DFT results

We ran r2SCAN meta-GGA on gamma-TeO2 (P212121) and found that its mean atomic volume is 15.8 Å³/atom. In experiments on it, the volume is 15.23 Å³/atom (diffraction).

When the magnesium indium sulfide Mg3In2S6 (P-3m1) is calculated with r2SCAN meta-GGA, the ΔHf is -1.24 eV/atom.

We ran r2SCAN meta-GGA on a (131)-oriented surface of yttrium germanide YGe3 (Cmcm) and found that its r2SCAN molecular adsorption energy of N2 is -0.42 eV.

We ran DFT (PBEsol) on an aluminum interstitial defect in palladium silicide Pd5Si (C2/m) (remark: with one Pd atom pushed out of its site) and found that its interstitial aluminum binding energy is 0.55 eV, its insertion voltage for a single Al atom is 0.18 V and its ΔV_rel(Al_i) is 21.0 Å3.

When the potassium copper telluride KCuTe (P63/mmc) is calculated with r²SCAN+rVV10, the volumetric mass density is 4.56 g/cc, the signed distance to the hull of all other phases (positive above) is -3 meV/atom and the cohesive energy (E_coh) is 3.20 eV/atom.

When AlNaP2S6 (Fdd2) is calculated with the study of doping limits (r²SCAN+rVV10, against HSE06's band edges), the CBM energy minus n-type Fermi-level pinning energy is 1.24 eV and the p-type doping limit relative to the valence band maximum is 0.80 eV.

When scheelite-type AgTcO4 (I41/a) is calculated with r²SCAN+rVV10, the mean atomic volume is 13.1 Å³/atom. When it is measured, the volume is 13.84 Å³/atom (100 K, diffraction).

When a (011)-oriented surface of cerium copper germanide Ce3Cu4Ge4 (Immm) is calculated with r2SCAN meta-GGA, the surface formation energy is 1.14 J m⁻².

When Al7Ga2Ag2BS16 (C2) is calculated with HSE06 hybrid DFT, the ΔHf is -0.93 eV/atom.

We ran r2SCAN meta-GGA on a (10-1)-oriented AuCu8Ag16P7Se32 surface (P1) (remark: may be polar) and found that its surface formation energy is 0.23 J m⁻².

We ran r2SCAN meta-GGA on the ruthenium platinum silicide RuPt15Si8 (F-43m) and found that its shear modulus G is 72 GPa and its Young's modulus (Y) is 196 GPa.

We ran r2SCAN meta-GGA on NaNbO3 (sodium niobium oxide) (R3c) and found that its ΔHf is -2.76 eV/atom. Experimentally, NaNbO3 (orthorhombic perovskite, Pbcm) has a formation enthalpy of -1299 kJ/mol (powder, 298 K, oxide melt solution calorimetry with thermochemical cycle).